Computed values

1. Na1 P2 S6 V1 (Fdd2, No. 43): DFT (r2SCAN) maximum on-site magnetic moment 1.73 Bohr magnetons, saturation magnetic polarisation J<sub>s</sub> 0.10 T, magnetic energy difference ΔE = E<sub>other</sub> − E<sub>FM</sub> (lowest-energy other order) 2 meV per magnetic atom
2. 3R-copper(I) ferrite: DFT-PBE maximum on-site magnetic moment 3.59 Bohr magnetons, saturation magnetic polarisation J<sub>s</sub> 0.00 T, magnetic energy difference ΔE = E<sub>other</sub> − E<sub>FM</sub> (lowest-energy other order) -119 meV per magnetic atom; vs experiment: ordered moment 4.4 μB (for Fe, by neutron diffraction), saturation moment per atom 1.25 μB (delafossite, rhombohedral, powder, in a saturating field, 8 K, pulsed-field magnetization)
3. Gd<sub>3</sub>Ru<sub>2</sub>Ge<sub>3</sub> (gadolinium ruthenium germanide) (Cmcm, no. 63): DFT (r2SCAN) (remark: the magnetic order is undecided) maximum on-site magnetic moment 7.11 Bohr magnetons, saturation magnetic polarisation J<sub>s</sub> 1.52 T, abs((N_↑ − N_↓)/(N_↑ + N_↓)) at E<sub>F</sub> 6 %, magnetic energy difference ΔE = E<sub>other</sub> − E<sub>FM</sub> (lowest-energy other order) -4 meV per magnetic atom
4. RbReF5 (P4/mmm): DFT (r2SCAN) maximum on-site magnetic moment 1.42 Bohr magnetons, saturation magnetic polarisation J<sub>s</sub> 0.00 T, magnetic energy difference ΔE = E<sub>other</sub> − E<sub>FM</sub> (lowest-energy other order) -75 meV per magnetic atom